DFT results

PBEsol predicts that PbSn5Se6 in C2/m has a V/N of 27 Å³/atom. SG4 gives monoclinic mercuric cyanamide in P2$_{1}$/c a theoretical electronic band gap of 2.0 eV. SevenNet-0 (machine-learned potential) predicts that orthorhombic CoHf$_{2}$P in Amm2 (remark: without LO-TO splitting) has a top zone-centre optical mode of 286 cm^-1. r2SCAN gives TaIrRhZn in I-4m2 (+1.5% uniaxial strain along [001]) a lowest q = 0 optical phonon frequency ν$_{opt}$ (minus sign if imaginary) of 130.5 cm^-1. HSE06 predicts that orthorhombic MoW$_{2}$VSi$_{8}$ in Cmmm has a formation energy from the elements of -0.4 eV/atom. PBEsol gives CuPt-ordered In$_{0.5}$Al$_{0.5}$P in R3m (at 2 GPa) a V/N of 22 Å³/atom. LAK gives monoclinic ditin trioxide in P2$_{1}$/c (on the lattice of Pb2O3) a theoretical minimum vertical band gap of 1.837 eV. SevenNet-0 (machine-learned potential) gives cubic AgPdPtSb in F$\bar{4}$3m a c$_{11}$ of 128.4 GPa, a c$_{12}$ of 134.2 GPa and a c$_{44}$ of 26.21 GPa. LDA predicts that tetragonal ordered Sn$_{0.5}$Ge$_{0.5}$O$_{2}$ in I$\bar{4}$m2 has a theoretical electronic band gap of 1.3 eV. r2SCAN gives zinc blende ZnS (-1% biaxial strain in the (111) plane) a V/N of 19 Å³/atom. When unstrained ZnS (F-43m) is measured, the volume is 19.84 Å³/atom (diffraction). PBEsol predicts that monoclinic Sn$_{3}$ZnLi$_{2}$Ti$_{6}$ in C2/m has a V/N of 17 Å³/atom. r2SCAN predicts that triclinic ZrCaGeO$_{5}$ in P$\bar{1}$ has a cell length a of 5.578 angstrom, a cell parameter along the b axis of 5.791 angstrom, a c lattice constant of 7.469 angstrom, a crystal density of 4.432 g/cm³, a mean nearest-neighbour (NN) spacing of 1.886 angstrom and a Ge–neighbour distance averaged over the 4 closest atoms of 1.757 angstrom. PBEsol predicts that tetragonal In$_{2}$ZnLa$_{3}$ in P4/mmm (+0.75% biaxial strain in the (001) plane) has a V/N of 28 Å³/atom. HSE06 predicts that tetragonal Pd$_{2}$Ta$_{3}$ in I4/mmm (-2% biaxial strain in the (001) plane) has a lowest q = 0 optical phonon frequency ν$_{opt}$ (minus sign if imaginary) of 105.0 cm^-1. PBEsol predicts that trigonal Pb$_{2}$SrS$_{3}$ in P$\bar{3}$m1 has a V/N of 26 Å³/atom. r2SCAN predicts that hexagonal magnesium boronitride in P6$_{3}$/m (at 9 GPa) has a lowest q = 0 optical phonon frequency ν$_{opt}$ (minus sign if imaginary) of 259.5 cm^-1, a κ$_{l}$,avg (300 K) of 24.58 W m-1 K-1, a κ$_{lat}$ ⊥ c at room temperature of 23.80 W m-1 K-1, a c-axis lattice thermal conductivity at room temperature of 26.14 W m-1 K-1 and an average lattice thermal conductivity of the isotopically pure crystal at room temperature of 25.60 W m-1 K-1. mTASK gives monoclinic Hg$_{3}$NI$_{3}$ in Pm (remark: doubtful) a harmonic mean of the directional hole effective masses of 0.981 mₑ. AM05 gives orthorhombic Ag$_{3}$Li$_{5}$ in Cmmm a theoretical electronic band gap of 0.0 eV. HSE06+D3(BJ) predicts that trigonal TiSn$_{2}$S$_{3}$Se$_{3}$ in P3m1 (remark: doubtful: it includes the strain energy of another functional's geometry) has a formation energy from the elements of -0.8 eV/atom. PBEsol gives cubic AlZnIrTi in F$\bar{4}$3m a bulk modulus B of 184 GPa. HSE06 predicts that rhombohedral ordered In$_{0.5}$Al$_{0.5}$Sb in R3m has a theoretical electronic band gap of 1.0 eV. PET-OMat-S (machine-learned potential) gives rhombohedral Ga$_{7}$NSb$_{6}$ in R3m a formation energy from the elements of 0.0 eV/atom. PET-OMAD-S (machine-learned potential) predicts that rhombohedral ordered Cd$_{0.2}$Zn$_{0.8}$Se in R3m has a κ$_{l}$,avg (300 K) of 6.141 W m-1 K-1, a κ$_{lat}$ ⊥ c at room temperature of 6.849 W m-1 K-1 and an average lattice thermal conductivity of the isotopically pure crystal at room temperature of 6.321 W m-1 K-1. r2SCAN predicts that alpha-zinc diphosphide (+3% biaxial strain in the (001) plane, other dimensions held) has a strain energy of 18.87 meV/atom and a mean biaxial stress (tension positive) of 4.802 GPa. r2SCAN gives rhombohedral ordered MgS$_{0.5}$Se$_{0.5}$ in R$\bar{3}$m (-1% biaxial strain in the (0001) plane) a strain along the (0001) plane normal of 0.512 %. PET-OMat-S (machine-learned potential) gives LiIn5 in P4/mmm (remark: without LO-TO splitting) a top zone-centre optical mode of 256 cm^-1. PBEsol gives tetragonal copper tetraiodomercurate (-1.5% uniaxial strain along [001]) a V/N of 32 Å³/atom. As measured, unstrained Cu2HgI4 (I-42m) has a volume of 32.45 Å³/atom (diffraction). rVV10 predicts that orthorhombic Sn$_{3}$MgO$_{4}$ in Pmm2 (remark: without LO-TO splitting) has a top zone-centre optical mode of 582 cm^-1. r2SCAN-L predicts that monoclinic VZrSe$_{4}$ in C2/m has a magnetic moment of 0.2 μB per atom. r2SCAN+rVV10 predicts that orthorhombic Pt$_{2}$Pd$_{4}$Ge$_{3}$ in Amm2 (remark: doubtful: it includes the strain energy of another functional's geometry) has a formation energy from the elements of -0.5 eV/atom. HSE06+D3(BJ) predicts that monoclinic Sb$_{3}$AsO$_{2}$S$_{4}$ in Cm (remark: doubtful: it includes the strain energy of another functional's geometry) has an enthalpy of mixing ΔH$_{mix}$ from the Cmc21 end members As$_{2}$OS$_{2}$ and Sb$_{2}$OS$_{2}$ of 12.20 meV/atom. rSCAN predicts that rhombohedral Ti$_{2}$SiN in R3m has a formation energy from the elements of -1.3 eV/atom.